Computed values

compound	symmetry	case	theory	theoretical E<sub>gap</sub> [eV]	experimental value
SiSn	Pmma	+1.2% biaxial strain in the (001) plane	OFR2	0.00	-
LaBiO<sub>2</sub>Te	I4mm, No. 107	-	r2SCAN meta-GGA	1.15	-
antimony oxybromide	P4/nmm, No. 129	-	PBEsol+U	1.44	-
TiNbGe	I4/mmm	-	DFT (PBEsol)	0.00	-
TiVInC	P6<sub>3</sub>mc, No. 186	-	LAK	0.00	-
CsKBe<sub>2</sub>Br<sub>6</sub>	Cm, No. 8	+1.5% biaxial strain in the (100) plane	HSE06 hybrid DFT	5.56	-
CdSiPAs	I2<sub>1</sub>2<sub>1</sub>2<sub>1</sub>, No. 24	-	r2SCAN meta-GGA	1.50	-
In3Al4P7	R3m	+2.4% uniaxial strain along [1-100]	r2SCAN meta-GGA	1.54	-
Nb5Fe	P4/mmm	+0.8% biaxial strain in the (001) plane	HISS	0.00	-
Co4NiPd3Si4	I-42m	on the lattice of Pt4NiPd3Si4	HSE06 hybrid DFT	0.00	-
Ga<sub>2</sub>AlN<sub>3</sub>	P-3m1, No. 164	-	HSE03	2.74	Ga2AlN3 (alloy, P63mc): band gap 4.09 eV (film, photoluminescence peak)
K<sub>3</sub>NaN<sub>4</sub>Br<sub>2</sub>	Cm, No. 8	-	optB88-vdW	0.00	-
Mn2Co3In	Cmmm	-	DFT (PBEsol)	0.00	-
SrLa<sub>3</sub>Al<sub>8</sub>	P3m1, No. 156	-	r2SCAN meta-GGA	0.00	-
NbSnS<sub>2</sub>Se<sub>2</sub>	P-3m1, No. 164	+2.4% biaxial strain in the (0001) plane	rVV10	0.00	-
PdPtS<sub>2</sub>	I4<sub>1</sub>22, No. 98	-	DFT (PBEsol)	0.00	-
Rb<sub>2</sub>ScInIBr<sub>5</sub>	P1, No. 1	-	r2SCAN meta-GGA	2.48	-
Ca2Cd3ZnO6	C2	-	HSE06 hybrid DFT	2.55	-
AuIn	P21/m	-	MS0	0.00	AuIn (phase not stated): band gap 0 eV (a metal, no gap)
HfTi4Se10	P-3m1	-	r²SCAN+rVV10	0.00	-
Mg<sub>2</sub>CdZn<sub>2</sub>O<sub>5</sub>	I-4m2, No. 119	-	DFT-LDA	1.00	-
Nb<sub>5</sub>Pd	Cmmm, No. 65	-2% biaxial strain in the (010) plane	HSE06 hybrid DFT	0.00	-
Al<sub>3</sub>SbSe<sub>2</sub>	Immm, No. 71	at 0.5 GPa	HSE06 hybrid DFT	0.00	-
Sc2In2C	R-3m	-	DFT-LDA	0.00	-
MgHgTeSe	Cm	-	DFT (PBEsol)	0.52	-
RbBiO<sub>2</sub>	C2/c, No. 15	-	DFT-LDA	1.77	-
HfTa<sub>2</sub>Pt<sub>2</sub>S<sub>10</sub>	C2/m, No. 12	+1.5% biaxial strain in the (100) plane	r²SCAN+D3(BJ)	0.00	-
Cd2PbSe2S2	Fmm2	-	HSE06 hybrid DFT	1.35	-
rutile hafnium oxide	P4<sub>2</sub>/mnm, No. 136	+1% biaxial strain in the (001) plane	LAK	4.54	unstrained HfO2 (monoclinic, P21/c): band gap 5.7 eV
Ti5SiMo2Ru4	I4/mmm	-	DFT (PBEsol)	0.00	-
MgScPdZn	Imm2, No. 44	-	HISS	0.00	-
BaAgZnAl<sub>2</sub>	Imm2, No. 44	-	AM05	0.00	-